Calculated properties

K5NaSe3 (P-62m) by PBEsol -> cell volume per atom 35.6 A^3/atom
SnGe (F-43m) by r2SCAN+rVV10 -> cell volume per atom 28.5 A^3/atom
SrTaP$_2$Cl (Ima2, #46) by PBEsol -> cell volume per atom 22.8 A^3/atom
HfZrTiO6 (P3m1) by PBEsol -> cell volume per atom 10.2 A^3/atom
HfTa$_2$WC$_4$ (R3m, #160) by LAK -> cell volume per atom 11.4 A^3/atom
1T-HfSe$_2$, biaxial ε$_∥$ = -1.5%, (0001) plane by PBE+D3(BJ) -> cell volume per atom 23.6 A^3/atom
SnSrTi$_2$O$_6$ (Fm-3m, #225) by MACE-MPA-0+D3(BJ) (machine-learned potential) -> cell volume per atom 12.1 A^3/atom
Pd (Fm-3m, #225), uniaxially strained by -0.5% along [111] by r2SCAN -> cell volume per atom 15.0 A^3/atom; vs measured: unstrained Pd (Fm-3m): volume 14.71 Å³/atom (diffraction)